1. MoNbS3Se (P3m1, #156), +0.75% uniaxial strain along [11-20]: r2SCAN+D3(BJ) (remark: without LO-TO splitting) maximum zone-center phonon frequency (no LO-TO splitting) 425 cm⁻¹
2. GaAlB2Sb4 (Amm2): DFT-HSE06 (remark: without LO-TO splitting) maximum zone-center phonon frequency (no LO-TO splitting) 544 cm⁻¹
3. Al5InAsSb5 (P3m1, #156): DFT-r2SCAN (remark: without LO-TO splitting) maximum zone-center phonon frequency (no LO-TO splitting) 360 cm⁻¹
4. CoZnP2O7 (P1, #1): DFT-PBEsol (remark: without LO-TO splitting) maximum zone-center phonon frequency (no LO-TO splitting) 1102 cm⁻¹
5. TiCu3S4 (P-43m): DFT-PBEsol (remark: without LO-TO splitting) maximum zone-center phonon frequency (no LO-TO splitting) 447 cm⁻¹
6. CuAuAgSbTe4 (P222, #16), on the lattice of AgAuCuVTe4: DFT-r2SCAN (remark: without LO-TO splitting) maximum zone-center phonon frequency (no LO-TO splitting) 144 cm⁻¹
7. Ti4C2SnP (P-6m2, #187): DFT-PBEsol (remark: without LO-TO splitting) maximum zone-center phonon frequency (no LO-TO splitting) 611 cm⁻¹
8. SrCa3Cu (Pm-3m): PET-OMAD-S (machine-learned potential) (remark: without LO-TO splitting) maximum zone-center phonon frequency (no LO-TO splitting) 209 cm⁻¹
9. Ta2MnO6 (C2/m, #12): DFT-r2SCAN (remark: without LO-TO splitting) maximum zone-center phonon frequency (no LO-TO splitting) 850 cm⁻¹
10. Zn5HgS4Te2 (R3, #146): DFT-r2SCAN (remark: without LO-TO splitting) maximum zone-center phonon frequency (no LO-TO splitting) 312 cm⁻¹
11. Ni2LaSrN2 (P-4m2, #115): PET-OMat-S (machine-learned potential) (remark: without LO-TO splitting) maximum zone-center phonon frequency (no LO-TO splitting) 689 cm⁻¹
12. C2H2O4 (P21/c), at 2 GPa: MACE-MPA-0+D3(BJ) (machine-learned potential) (remark: doubtful: it relaxed to a cell whose proportions differ from the given one's by over 8%; without LO-TO splitting) maximum zone-center phonon frequency (no LO-TO splitting) 2443 cm⁻¹
13. ZrSiO4 (I41/amd), -1% biaxial strain in the (110) plane: DFT-PBEsol (remark: without LO-TO splitting) maximum zone-center phonon frequency (no LO-TO splitting) 1013 cm⁻¹; vs measured: unstrained ZrSiO4 (zircon, tetragonal, I41/amd): highest zone-centre phonon = 1008 cm⁻¹ (Raman spectroscopy)
14. CuAg2SbSe4 (I-42m, #121): DFT-PBEsol (remark: without LO-TO splitting) maximum zone-center phonon frequency (no LO-TO splitting) 203 cm⁻¹
15. Au2ScMg (P4/mmm, #123): SOGGA (remark: without LO-TO splitting) maximum zone-center phonon frequency (no LO-TO splitting) 267 cm⁻¹
16. InCa3O (Pm-3m, #221): SevenNet-0 (machine-learned potential) (remark: without LO-TO splitting) maximum zone-center phonon frequency (no LO-TO splitting) 227 cm⁻¹